rev-vdW-DF2 run on L10 HgPt finished: average volume per atom = 17.7 A^3/atom; vs experiment: volume 16.88 Å³/atom (diffraction)
r2SCAN0 run on In3Tm [Pm-3m] finished: average volume per atom = 23.7 A^3/atom; vs experiment: volume 23.72 Å³/atom (diffraction)
rev-vdW-DF2 run on hexagonal AsMn finished: average volume per atom = 15.5 A^3/atom; vs experiment: AsMn (Pnma): volume 16.73 Å³/atom (diffraction)
rVV10 run on F3MgNa [Pnma] finished: average volume per atom = 11.4 A^3/atom; vs experiment: volume 11.29 Å³/atom (300 K, diffraction)
revPBE+D3 run on ClF6Na3Sn2 [R-3c] finished: average volume per atom = 17.4 A^3/atom
B3LYP run on cubic GeTe [Fm-3m] finished: average volume per atom = 28.9 A^3/atom; vs experiment: volume 26.81 Å³/atom (diffraction)
vdW-DF2 run on Heusler Co2GaV finished: average volume per atom = 12.8 A^3/atom; vs experiment: volume 12.08 Å³/atom (diffraction)
LAK run on Sn2P2S6 [Pc] (remark: it relaxed far from the starting structure) finished: average volume per atom = 25.9 A^3/atom; vs experiment: volume 22.86 Å³/atom (diffraction)
HSE run on trippkeite (As2CuO4) finished: average volume per atom = 15.7 A^3/atom; vs experiment: volume 14.69 Å³/atom (diffraction)
rev-vdW-DF2 run on cubic Laves phase LaRu2 finished: average volume per atom = 18.7 A^3/atom; vs experiment: volume 19.10 Å³/atom (diffraction)
BEEF-vdW run on FeMo2O8Rb [P-3m1] finished: average volume per atom = 18.9 A^3/atom
r²SCAN run on hexagonal WC [P-6m2] finished: average volume per atom = 10.4 A^3/atom; vs experiment: volume 10.32 Å³/atom (diffraction)
r2SCAN+D4 run on ZrAu2 [I4/mmm] finished: average volume per atom = 18.6 A^3/atom
GGA-PBEsol run on Ba2HgS5 [Pnma] finished: average volume per atom = 26.7 A^3/atom; vs experiment: volume 27.67 Å³/atom (293 K, diffraction)
PET-OMat (a learned potential that was trained on PBE), at its own relaxed structure and not DFT's run on L12 Mn3Ir [Pm-3m] finished: average volume per atom = 12.6 A^3/atom
rVV10 run on red bronze KMo3O9 finished: average volume per atom = 13.7 A^3/atom; vs experiment: volume 13.59 Å³/atom (diffraction)
rVV10 run on CdGe2Na2Se6 [Cc] finished: average volume per atom = 28.2 A^3/atom; vs experiment: volume 27.11 Å³/atom (296 K, diffraction)
optB88-vdW run on jalpaite (Ag3CuS2) finished: average volume per atom = 18.6 A^3/atom; vs experiment: volume 18.41 Å³/atom (diffraction)
LAK run on rock-salt CTh [Fm-3m] finished: average volume per atom = 19.8 A^3/atom
GGA-PBE run on CdGe2Na2S6 [Cc] finished: average volume per atom = 25.4 A^3/atom; vs experiment: volume 23.99 Å³/atom (296 K, diffraction)
PBEsol, at 300 K with vibrations, on the crystal relaxed again in that run on matlockite-type BrFPb finished: average volume per atom = 22.3 A^3/atom; vs experiment: volume 22.10 Å³/atom (diffraction)
revPBE run on NbSe3 [P21/m] (remark: it relaxed far from the starting structure) finished: average volume per atom = 29.4 A^3/atom; vs experiment: volume 21.30 Å³/atom (diffraction)
revPBE run on orthorhombic perovskite InLaO3 finished: average volume per atom = 14.8 A^3/atom; vs experiment: volume 13.97 Å³/atom (295 K, diffraction)
r2SCAN+D4 run on B8Na2O13 [P21/c] finished: average volume per atom = 10.2 A^3/atom; vs experiment: volume 10.60 Å³/atom (diffraction)
r2SCAN+rVV10 run on CeB6 [Pm-3m] finished: average volume per atom = 10.0 A^3/atom; vs experiment: volume 10.12 Å³/atom (165 K, diffraction)
r2SCAN+D3 run on O13V6 [C2/m] finished: average volume per atom = 11.3 A^3/atom; vs experiment: volume 11.49 Å³/atom (diffraction)
r2SCAN+rVV10, at 300 K with vibrations run on rock-salt BrK [Fm-3m] finished: average volume per atom = 36.1 A^3/atom; vs experiment: volume 35.69 Å³/atom (diffraction)
r²SCAN run on h-HoMnO3 finished: average volume per atom = 12.2 A^3/atom; vs experiment: volume 12.43 Å³/atom (diffraction)
RPBE run on cubic Na2S finished: average volume per atom = 24.8 A^3/atom; vs experiment: volume 23.39 Å³/atom (diffraction)
MACE-MPA-0 (a learned potential that was trained on PBE), at its own relaxed structure and not DFT's run on B20 CoSi [P213] finished: average volume per atom = 10.7 A^3/atom
LAK run on wurtz-stannite AgCd2GaS4 finished: average volume per atom = 24.6 A^3/atom; vs experiment: volume 23.30 Å³/atom (293 K, diffraction)
revTPSS run on ReCl3 [R-3m] (remark: it relaxed far from the starting structure) finished: average volume per atom = 35.1 A^3/atom; vs experiment: volume 26.13 Å³/atom (diffraction)